{"compound": "monoclinic Si2CGe", "space_group": "Cm", "system": "+1% [100] uniaxial strain", "method": "PBE", "average DOS within approximately ±0.4 eV of the Fermi level [states/eV per atom]": 0.183, "elastic strain energy [meV atom⁻¹]": 0.800, "applied uniaxial stress (σ > 0 for tension) [GPa]": 1.693}
{"compound": "cubic TbH2 (terbium dihydride)", "space_group": "Fm-3m", "method": "LAK", "remark": "not the ground state; doubtful: the cells may differ in a second way, such as a distortion that only some of them made, so their differences needn't come from the stated change", "average DOS within approximately ±0.2 eV of the Fermi level [states/eV per atom]": 2.560}
{"compound": "PtPd2NiGe4", "space_group": "Pm", "method": "RPBE", "remark": "doubtful: it includes the strain energy of another functional's geometry", "ΔHf [eV/atom]": -0.34}
{"compound": "hexagonal WN (tungsten mononitride)", "space_group": "P6_3/mmc", "system": "biaxial ε∥ = -1.5%, (0001) plane", "method": "PBEsol", "lattice parameter a [angstrom]": 2.789, "unit-cell parameter c [angstrom]": 11.60, "calculated density [g/cm^3]": 16.82, "mean nearest-neighbor separation [angstrom]": 2.148, "smallest first-neighbour distance of tungsten [angstrom]": 2.130, "largest W–ligand distance in the first coordination shell [angstrom]": 2.204, "measured": "unstrained WN (hexagonal, P-6m2): density = 15940 kg/m³"}
{"compound": "trigonal Sn3N4 (tin(IV) nitride)", "space_group": "P31c", "method": "HSE06", "theoretical energy band gap [eV]": 1.55, "measured": "Sn3N4 (γ, spinel, Fd-3m): band gap = 1.55 eV"}
{"compound": "monoclinic MoW3Se2Te6", "space_group": "Pm", "method": "r2SCAN+D3(BJ)", "theoretical energy band gap [eV]": 0.00}
{"compound": "hexagonal GaLiSSe", "space_group": "P-6m2", "method": "optB88-vdW", "average DOS within approximately ±0.2 eV of the Fermi level [states/eV per atom]": 0.401}
{"compound": "LiRh", "space_group": "P-6m2", "system": "-2% biaxial strain in the (0001) plane", "method": "r2SCAN", "remark": "doubtful", "average DOS within approximately ±0.2 eV of the Fermi level [states/eV per atom]": 0.668}
{"compound": "TiMo6", "space_group": "Fmmm", "system": "-0.8% biaxial strain in the (010) plane", "method": "PBEsol", "largest Mo–ligand distance in the first coordination shell [angstrom]": 2.730, "lattice strain Δd/d0 of the (010) planes [%]": 0.732}
{"compound": "tetragonal TiBaO2S", "space_group": "P4/mmm", "system": "under 5 GPa", "method": "MACE-MPA-0+D3(BJ) (machine-learned potential)", "average volume per atom [A^3/atom]": 15.4}
{"compound": "BiSbS3", "system": "sheet, -1.6% biaxial strain in its plane", "method": "WC", "theoretical energy band gap [eV]": 0.90}
{"compound": "perovskite caesium cadmium fluoride", "system": "biaxial ε∥ = -2%, (001) plane", "method": "HSE06@PBE", "theoretical minimum direct energy gap [eV]": 6.845}
{"compound": "orthorhombic InAuF4", "space_group": "Cmmm", "method": "PBE+D3(BJ)", "min. optical phonon freq. at Γ (imag. as negative) [1/cm]": -115.2}
{"compound": "rhombohedral Sn4GeSeTe4", "space_group": "R3m", "system": "under 3 GPa", "method": "PBE", "lattice parameter a [angstrom]": 4.332, "unit-cell parameter c [angstrom]": 53.41, "calculated density [g/cm^3]": 6.525, "mean nearest-neighbor separation [angstrom]": 3.004, "smallest first-neighbour distance of tellurium [angstrom]": 2.925, "largest Te–ligand distance in the first coordination shell [angstrom]": 3.194}
{"compound": "TaMoS2Te2", "space_group": "P3m1", "system": "at 3 GPa", "method": "PBE+D3(BJ)", "average DOS within approximately ±0.2 eV of the Fermi level [states/eV per atom]": 0.666}
{"compound": "tetragonal Ti2ZrBa3O9", "space_group": "P4/mmm", "system": "biaxial ε∥ = +1.5%, (100) plane", "method": "SevenNet-0 (machine-learned potential)", "average volume per atom [A^3/atom]": 14.2}
{"compound": "tetragonal ZnMg4Se5", "space_group": "I4/m", "method": "r2SCAN", "remark": "doubtful: it includes the strain energy of another functional's geometry", "ΔHf [eV/atom]": -1.27}
{"compound": "HfZrO4", "space_group": "Pban", "method": "r2SCAN", "ΔHf [eV/atom]": -3.83}
{"compound": "SrLi9Co2", "space_group": "P6/mmm", "method": "LAK", "average DOS within approximately ±0.4 eV of the Fermi level [states/eV per atom]": 0.405, "electron spin polarization in an energy window around EF [%]": -36.27, "largest on-site spin moment [Bohr magnetons]": 1.972}
{"compound": "vacancy-ordered double perovskite rubidium hexachlorostannate(IV)", "method": "r2SCAN0", "theoretical energy band gap [eV]": 4.84, "measured": "optical gap = 4.42 eV (powder, diffuse reflectance)"}
{"compound": "orthorhombic Ru2CaSrO6", "space_group": "Amm2", "system": "-3% [010] uniaxial strain", "method": "PBEsol", "largest O–ligand distance in the first coordination shell [angstrom]": 2.010, "mean strain normal to the load axis [%]": 0.785}
{"compound": "tetragonal ZrNbGe2O8", "space_group": "P-4m2", "method": "PBEsol", "ΔHf [eV/atom]": -2.25}
{"compound": "cubic HgF2 (mercury(II) fluoride)", "space_group": "Fm-3m", "method": "LDA", "min. optical phonon freq. at Γ (imag. as negative) [1/cm]": 206.4, "birefringence (ne − no)": 0.000}
{"compound": "monoclinic HfTiO4 (hafnium titanate)", "space_group": "C2/m", "method": "PBEsol", "smallest first-neighbour distance of titanium [angstrom]": 1.747, "largest Ti–ligand distance in the first coordination shell [angstrom]": 2.014}